rev-vdW-DF2 run on orthorhombic Rb₃Ti₃O(PO₄)₃(P₂O₇) (Pca2₁, #29) finished: volume = 14 Å³ per atom
MS2 run on orthorhombic In₄Te₃ (tetraindium tritelluride) (Pnnm, #58) finished: volume = 31 Å³ per atom [measured: volume 31.62 Å³/atom (diffraction)]
revTPSS run on C14 Laves phase NbFe2 (P63/mmc) finished: volume = 13 Å³ per atom
AM05 run on Na2Mg(CO3)2 (R-3) finished: volume = 11 Å³ per atom [measured: volume 10.52 Å³/atom (diffraction)]
HSE06 hybrid DFT run on demicheleite-(Br) (bismuth sulfide bromide) finished: volume = 31 Å³ per atom [measured: volume 26.00 Å³/atom (diffraction)]
PBE0 run on orthorhombic cesium cadmium telluride (Cs₂Cd₃Te₄) (Ibam, #72) finished: volume = 40 Å³ per atom [measured: volume 37.08 Å³/atom (diffraction)]
MS2 run on trigonal BiTeI (bismuth telluride iodide) (P3m1, #156) finished: volume = 40 Å³ per atom
vdW-DF-cx run on orthorhombic SrB₄O₇ (strontium tetraborate) (Pmn2₁, #31) finished: volume = 8 Å³ per atom [measured: volume 8.37 Å³/atom (diffraction)]